Q: What does r2SCAN give for Na2O6OsTa (space group P21/m)?
A: The volume is 11.3 Å³/atom.

Q: What does r2SCAN give for La2Pt3Zn (space group P63/mmc)?
A: The energy of formation is -1.04 eV/atom.

Q: What does r²SCAN+rVV10 give for Cl3HfN3Ti2 (space group Aea2)?
A: The energy of formation is -1.96 eV/atom.

Q: What does PBE give for Hf2OS (space group P63/mmc)?
A: The energy of formation is -1.65 eV/atom.

Q: What does HSE06 give for SrTaO2N (space group P-1)?
A: The calculated band gap is 4.70 eV.
Experiment gives SrTaO2N (I4/mcm) an optical gap of 2.1 eV (powder, diffuse reflectance onset).

Q: What does r2SCAN give for Cu2FeMnS4 (space group Cm)?
A: The volume is 18.5 Å³/atom.

Task: estimate the r²SCAN+U result for F4MoNbO2 (space group C2/m).
Answer: energy of formation -2.97 eV/atom

Q: What does r²SCAN+rVV10 give for CdSb2O6 (space group P-31m)?
A: The volume is 12.7 Å³/atom.

Q: What does r²SCAN+U give for BaSrNiPoO6 (space group F-43m)?
A: The largest atomic moment is 1.63 μB, the magnetisation is 0.00 T and the lead of parallel spins over the best other order is -88 meV per magnetic atom.

Q: What does r²SCAN+U give for K2AgMnCl6 (space group I4/m)?
A: The energy of formation is -1.58 eV/atom.

Q: What does PBE give for CoFeO3 (space group R-3)?
A: The volume is 9.5 Å³/atom.

Task: estimate the r²SCAN+U result for CaNiO8Pt3 (space group R-3m).
Answer: density 7.54 g/cm³ and energy above competing phases 12 meV/atom

Task: estimate the r²SCAN+U+rVV10 result for Cl6CrMoRb2 (space group C2/c).
Answer: density 3.22 g/cm³ and energy above competing phases 69 meV/atom

Task: estimate the PBEsol, at 300 K with vibrations result for CuLiS (space group P4/nmm).
Answer: volume at 300 K with vibrations by PBEsol 13.98 Å³ per atom

Q: What does r2SCAN give for La2Fe2As3 (space group P2/c)?
A: The net moment is 0.00 μB/atom.

Q: What does PBE give for B2DyRe (space group Pnma)?
A: The shear modulus is 136 GPa and the Young's modulus is 335 GPa.

Task: estimate the r2SCAN result for AgRuCl6 (space group R-3).
Answer: density 3.77 g/cm³, energy above competing phases -8 meV/atom and cohesive energy 2.78 eV/atom

Task: estimate the r2SCAN result for AgF5K2 (space group C2).
Answer: density 3.09 g/cm³ and cohesive energy 3.24 eV/atom

Q: What does r2SCAN give for LiBaCa9Al (space group I-4m2)?
A: The net moment is 0.00 μB/atom.

Q: What does r2SCAN give for In2Ni3Se2 (space group R-3m)?
A: The shear modulus is 35 GPa and the Young's modulus is 91 GPa.

Task: estimate the r²SCAN+U+rVV10 result for CrF6Hf (space group I4/mmm).
Answer: volume 17.1 Å³/atom

Q: What does HSE06 give for lithium orthotantalate (Li3TaO4) (space group P63mc)?
A: The calculated least direct gap is 7.10 eV and the density is 4.92 g/cm³.
Measurements on Li3TaO4 (alloy, Fm-3m) find a smallest direct gap of 4.95 eV (diffuse reflectance).

Q: What does r²SCAN+rVV10 give for ordered Cs0.25Rb0.5K0.25S (space group Pmm2)?
A: The volume is 36.7 Å³/atom.

Q: What does r2SCAN give for strontium gadolinium tantalate (Sr2GdTaO6) (space group I4/m)?
A: The energy of formation is -3.40 eV/atom.